Within rev-vdW-DF2, a free-standing 2D crystal of BN (No. 187) (3-layer-thick film) is found to have a computed band gap of 4.42 eV. Measurements on BN (P-6m2) find an optical gap of 6.15 eV (nanostructure, 1 layer, 4 K, deep-UV reflectance contrast).
A thin film exposing the (0001) face of Mg-Sn compound Mg3Sn (thickness of about 10 Å, with substitution of the outermost Mg by Ag) was studied in GGA-PBEsol, where its computed band gap equals 0.00 eV.